DFT results

1. AuNi2La2 (Cmmm), -0.8% (001) biaxial strain: r2SCAN V/N 21.2 Å³ per atom
2. Ga6InN4As3 (R3m), -0.5% (0001) biaxial strain: r2SCAN V/N 16.4 Å³ per atom
3. C14H16Cu2N8S4 (P-1), at 0.5 GPa: r2SCAN+D3(BJ) V/N 10.4 Å³ per atom [lab value: C14H16Cu2N8S4 (P-1) at ambient pressure: volume 11.05 Å³/atom (100 K, diffraction)]
4. MgSiB4 (Pmmm): MACE-MPA-0 (machine-learned potential) V/N 8.9 Å³ per atom
5. Pb3O4 (Pbam): PBEsol V/N 16.5 Å³ per atom [lab value: Pb3O4 (P42/mbc): volume 18.20 Å³/atom (293 K, diffraction)]
6. Pd3Co (Cmmm): PET-OMat-S (machine-learned potential) V/N 14.4 Å³ per atom
7. C8H10N2O6 (P1): rVV10 V/N 9.1 Å³ per atom [lab value: volume 9.63 Å³/atom (293 K, diffraction)]
8. SnGe5SeTe5 (Cm), +1.5% uniaxial strain along [001]: PET-OMat-S (machine-learned potential) V/N 28.7 Å³ per atom
9. Na2AgTl3S6 (C2/m): PET-MAD-S 1.6 (machine-learned potential) V/N 21.7 Å³ per atom
10. MoRh2Pt (Pmm2), +1.5% uniaxial strain along [010]: MACE-MPA-0 (machine-learned potential) V/N 14.9 Å³ per atom
11. CsCl-type InTe: PET-OMAD-S (machine-learned potential) V/N 27.1 Å³ per atom [lab value: InTe (Fm-3m): volume 29.22 Å³/atom (diffraction)]
12. SnGe2S4Te2 (Cm): rVV10 V/N 24.8 Å³ per atom
13. CuLuBaS3 (Cmcm): PBEsol V/N 21.5 Å³ per atom
14. HgAgCr4Se8 (F-43m), magnetic configuration: parallel: TM V/N 21.6 Å³ per atom
15. PtHf3 (Pm-3n): HSE06 V/N 19.6 Å³ per atom
16. 21H-SiC (P3m1), +3% (0001) biaxial strain: PBEsol V/N 10.9 Å³ per atom [lab value: unstrained SiC (R3m): volume 10.34 Å³/atom (diffraction)]
17. In3Au2Sc2 (C2/m): PBEsol V/N 21.3 Å³ per atom
18. Cr2Mn (C2/m), +1.5% biaxial strain in the (010) plane: r2SCAN V/N 11.2 Å³ per atom
19. Ni2Ca2O5 (P4/mmm): r2SCAN V/N 11.0 Å³ per atom
20. PbFBr (Cmcm), started as Cmcm: rVV10 V/N 27.2 Å³ per atom [lab value: PbFBr (P4/nmm): volume 22.10 Å³/atom (diffraction)]
21. Al2CdO4 (Imma), +1.5% (001) biaxial strain: HSE06 V/N 10.7 Å³ per atom
22. Ag3Zn4 (I4/mmm): r2SCAN V/N 15.3 Å³ per atom
23. Ni3Sc2 (Cmce): r2SCAN V/N 14.9 Å³ per atom
24. ZrCo2Si2 (I4/mmm): PBEsol V/N 13.2 Å³ per atom